Sc₂Si₂O₇ [P1̄, No. 2] | r²SCAN | ρ 3.34 g/cm3 | energy relative to competing phases 63 meV/atom | atomization energy per atom 6.77 eV per atom; vs experiment: Sc2Si2O7 (thortveitite, C2/m): density 3.3 g/cm³
CoPd₃ [Pnma, No. 62] | r²SCAN | net spin moment 0.8 μB per atom; vs experiment: CoPd3 (alloy, Fm-3m): saturation moment per atom 0.85 μB (magnetic induction)